[DFT (r2SCAN)] NaCuI2 (R-3m): computed band gap = 1.91 eV
[DFT-PBE] Bi4PO4Cl (C2/m), -3% biaxial strain parallel to (001), zero out-of-plane strain: energy relative to the unstrained cell = 19.14 meV/atom, mean in-plane stress, positive in tension = -5.338 GPa
[optB86b-vdW] cubic ScN: volume = 11.3 Å³ per atom; vs observed: volume 11.46 Å³/atom (diffraction)
[optB88-vdW] ZrIrSi (Pnma): density of states within about 0.4 eV of the Fermi level = 0.558 states/eV per atom
[DFT (r2SCAN)] HfGe2SiO8 (P3m1) (remark: doubtful: it includes the strain energy of another functional's geometry): formation energy = -2.45 eV per atom
[DFT-PBEsol] NbVO5 (Pmn21) (remark: doubtful: it includes the strain energy of another functional's geometry): formation energy = -2.52 eV per atom
[PET-MAD-S 1.6+D3(BJ) (machine-learned potential)] BaAlGeH (P3m1): formation energy = -0.65 eV per atom
[DFT (r2SCAN)] ZrTi3Si4 (Pm), under an applied pressure of 2 GPa: density of states within about 0.2 eV of the Fermi level = 0.274 states/eV per atom
[PBE+D3(BJ)] SbGaSe2Te (Pm), under uniaxial strain of +4.5% in the [100] direction: volume = 25.9 Å³ per atom
[DFT-PBEsol] GaSb: Vickers hardness (empirical estimate) = 4.624 GPa, longitudinal speed of sound in a polycrystal = 4.062 km/s, transverse speed of sound in a polycrystal = 2.344 km/s, elastic Debye temperature = 253.6 K; vs observed: microindentation hardness 4.48 GPa, longitudinal speed of sound 4.26 km/s (298 K), transverse speed of sound 2.52 km/s, Debye temperature 266 K
[DFT-PBEsol] Ca2ZrHfO6 (Fm-3m) (remark: doubtful): hole mass (harmonic mean over directions) = 1.252 m_e
[DFT-PBE] MoGeSi (Cm): density of states within about 0.2 eV of the Fermi level = 0.134 states/eV per atom
[rVV10] GeBi2Ga2Se7 (P-3m1): formation energy = -0.34 eV per atom
[revPBE] WMoTe4, sheet: hole mass (harmonic mean over directions) = 0.552 m_e
[PET-MAD-S 1.6+D3(BJ) (machine-learned potential)] rhombohedral KNbO3: volume = 12.9 Å³ per atom; vs observed: KNbO3 (P4mm): volume 12.98 Å³/atom (diffraction)
[WC] Ru2PtAg (P3m1): density of states within about 0.4 eV of the Fermi level = 0.708 states/eV per atom
[SevenNet-l3i5 (machine-learned potential)] Cd2SSe (P4/mmm): elastic constant C44 = 27.99 GPa
[GW (G0W0 from PBE)] HgMgSeTe (R3m), +2.25% shear strain between [11-20] and [0001]: computed smallest direct gap = 0.872 eV
[DFT-PBEsol] CaBi3 (Pm-3m): density = 9.327 g/cm³, mean distance to the nearest neighbour = 3.476 Å, lattice constant a = 4.915 Å, mean distance from the Ca site to its 12 nearest neighbours = 3.476 Å
[MACE-MPA-0 (machine-learned potential)] SnGeTe2 (R-3m), +3.6% biaxial strain parallel to (0001), zero out-of-plane strain (remark: without LO-TO splitting): highest zone-center phonon = 132 cm⁻¹
[DFT-PBE] HfZrO4 (P-4m2): lattice constant a = 3.605 Å, lattice constant c = 5.255 Å, density = 8.112 g/cm³, mean distance to the nearest neighbour = 2.072 Å, shortest distance from O to its first shell of neighbours = 2.067 Å, longest distance from O to its first shell of neighbours = 2.077 Å
[DFT (r2SCAN)] Sr3Zr2HfO9 (P4/mmm): volume = 14.1 Å³ per atom
[DFT-PBE] Sn3GeO8 (Immm): density = 6.473 g/cm³, mean distance to the nearest neighbour = 1.992 Å
[DFT (r2SCAN)] ZnBiS (Pnma): lattice constant a = 13.90 Å, lattice constant b = 3.999 Å, lattice constant c = 5.947 Å, density = 6.159 g/cm³, mean distance to the nearest neighbour = 2.480 Å
[GFN1-xTB (tight binding)] PtSe2, free-standing 2D crystal (remark: without LO-TO splitting): highest zone-center phonon = 218 cm⁻¹
[PET-OMat-S (machine-learned potential)] GeSiO4 (C2): volume = 16.3 Å³ per atom
[DFT-PBEsol] Ge3Si3N8 (R3), +0.75% uniaxial strain along [0001]: energy relative to the unstrained cell = 0.712 meV/atom, uniaxial stress, positive in tension = 3.094 GPa
[DFT-PBEsol] cubic perovskite CsSrF3: formation energy = -3.42 eV per atom
[hybrid DFT (HSE06)] WZ InP: computed band gap = 1.56 eV; vs observed: InP (P63mc): band gap 1.42 eV (nanostructure, 300 K, photoluminescence)
[revTPSS] lautite (CuAsS): density of states within about 0.4 eV of the Fermi level = 0.094 states/eV per atom
[DFT (r2SCAN)] ScGe2SbS5 (P3m1) (remark: doubtful: it includes the strain energy of another functional's geometry): formation energy = -0.72 eV per atom
[PET-MAD-S 1.6 (machine-learned potential)] PbFCl (P63/mmc), under uniaxial strain of +1% in the [0001] direction: volume = 21.4 Å³ per atom; vs observed: unstrained PbFCl (P4/nmm): volume 20.40 Å³/atom (diffraction)